{"formula": "GaAl3N2As2", "sg": "R3m, rhombohedral", "xc": "GGA-PBE", "electronic density of states near the Fermi level (within about 0.4 eV) [states/eV per atom]": 0.165}
{"formula": "2H-lanthanum dibromide", "case": "atomically thin sheet, 3-layer-thick film", "xc": "PBE+D3(BJ)", "cleavage energy [J/m^2]": 0.26}
{"formula": "ordered Cd0.5Zn0.5O", "sg": "R3m, rhombohedral", "xc": "r2SCAN0", "calculated widest gap in the density of states around EF [eV]": 2.293, "calculated HOMO-LUMO gap [eV]": 2.293}
{"formula": "Ir-Co compound IrCo2", "sg": "C2/c, monoclinic", "case": "(001) surface, 8.3-Å-thick slab", "xc": "GGA-PBE", "workfunction [eV]": 5.16}
{"formula": "ordered Hf0.5Zr0.5O2", "sg": "P-4m2, tetragonal", "case": "at a (001) biaxial strain of -0.75%", "xc": "HSE06@PBE", "calculated widest gap in the density of states around EF [eV]": 6.353, "calculated HOMO-LUMO gap [eV]": 6.353}
{"formula": "WC-type NbN", "sg": "P-6m2", "xc": "GGA-PBEsol", "electronic density of states near the Fermi level (within about 0.4 eV) [states/eV per atom]": 0.127}
{"formula": "InGaPAs", "sg": "P3m1, trigonal", "case": "neutral In vacancy, 36-atom simulation cell, with respect to the elemental phases", "xc": "GGA-PBE", "defect formation energy [eV]": 3.57}
{"formula": "matlockite-type BaFCl", "case": "Te substituting for Cl, sublattice concentration 1/8", "xc": "GGA-PBE", "net spin magnetization integrated over the cell [μ_B]": 1}
{"formula": "MgZn3O4", "sg": "P3m1", "case": "(11-20) surface, 8.2 Å film", "xc": "HSE06@PBE", "calculated E_gap [eV]": 3.35, "expt.": "Mg0.25Zn0.75O (alloy, wurtzite, P63mc): band gap 3.8 eV (film, 300 K, optical absorption)"}
{"formula": "Ga3AlO6", "sg": "Cm", "case": "neutral Ga vacancy (site 3 of 3), 30-atom cell", "xc": "revPBE+D3(BJ)", "net spin magnetization integrated over the cell [μ_B]": 3, "maximum local spin moment [μ_B]": 0.429}
{"formula": "copper titanium sulfide (CuTi2S4)", "sg": "I41/amd, tetragonal", "xc": "GGA-PBE", "remark": "doubtful", "electronic density of states near the Fermi level (within about 0.4 eV) [states/eV per atom]": 0.480}
{"formula": "SrMgSnZrO6", "sg": "I-4, tetragonal", "xc": "GGA-PBE", "CBM effective mass [m0]": 0.38}
{"formula": "GaAlO3", "sg": "R-3", "case": "(10-11) surface, 12.1 Å film", "xc": "GGA-PBEsol", "CBM depth below vacuum [eV]": 4.40}
{"formula": "La-Cu-Pt compound LaCuPt4", "sg": "Cmmm, orthorhombic", "xc": "PET-OMat-S (machine-learned potential)", "polycrystalline shear modulus in the Voigt-Reuss-Hill approximation [GPa]": 59.21, "polycrystalline Young's modulus (Hill) [GPa]": 157.5, "maximum zone-centre phonon frequency ω_max of the modelled cell [cm-1]": 235.6, "mixing energy relative to LaCu5 and LaPt5 in the P6/mmm structure [meV/atom]": -64.34, "VRH Poisson's ratio": 0.330, "polycrystalline longitudinal sound velocity [km s⁻¹]": 3.967}
{"formula": "magnesium zinc oxide (Mg2ZnO3)", "sg": "P-3m1, trigonal", "xc": "HSE", "calculated widest gap in the density of states around EF [eV]": 4.926, "calculated HOMO-LUMO gap [eV]": 4.926}
{"formula": "magnesium cadmium zinc telluride (MgCd2ZnTe4)", "sg": "I-4, tetragonal", "xc": "GGA-PBEsol", "unit-cell parameter a [angstrom]": 6.368, "cell parameter along the c axis [angstrom]": 12.76}
{"formula": "Nb6AlSiC4", "sg": "P-6m2, hexagonal", "xc": "r²SCAN", "electronic density of states near the Fermi level (within about 0.4 eV) [states/eV per atom]": 0.362}
{"formula": "CrTi3ZrN5", "sg": "I4mm", "case": "(110) surface, 6.4 Å film", "xc": "GGA-PBEsol", "workfunction [eV]": 2.96}
{"formula": "Fe-Co compound Fe5Co2", "sg": "C2/m, monoclinic", "xc": "GGA-PBEsol", "magnetic moment [Bohr magnetons per atom]": 2.29}
{"formula": "Ta-Al compound TaAl", "sg": "R-3m, rhombohedral", "case": "(10-10) surface, 6.8-Å-thick slab", "xc": "GGA-PBE", "workfunction [eV]": 4.16}
{"formula": "B4AlNSb4", "sg": "Cm, monoclinic", "case": "neutral Sb vacancy (site 4 of 4), cell size N_atoms = 30", "xc": "r²SCAN", "average outward displacement of the defect's nearest neighbors [angstrom]": 0.072, "greatest distance moved by any host atom [angstrom]": 0.634}
{"formula": "iron niobium sulfide (FeNbS4)", "sg": "P-6m2, hexagonal", "case": "neutral H in an interstitial position, cell size N_atoms = 24", "xc": "vdW-DF-cx", "electronic density of states near the Fermi level (within about 0.4 eV) [states/eV per atom]": 0.666, "degree of spin polarisation around EF [%]": -13.78, "net spin magnetization integrated over the cell [μ_B]": 5.879, "maximum local spin moment [μ_B]": 1.971}
{"formula": "tantalum niobium nitride (TaNbN)", "sg": "P31m, trigonal", "xc": "vdW-DF-C09", "electronic density of states near the Fermi level (within about 0.4 eV) [states/eV per atom]": 0.404}
{"formula": "Ru-Ni-Pt-Al compound Ru2NiPt3Al6", "sg": "Cm, monoclinic", "xc": "r²SCAN", "crystal density [g/cm3]": 10.34, "mean distance to the closest neighbouring atom [angstrom]": 2.568, "unit-cell parameter a [angstrom]": 8.234, "length of lattice vector b [angstrom]": 6.349, "cell parameter along the c axis [angstrom]": 6.524, "β (conventional cell) [deg]": 108.4}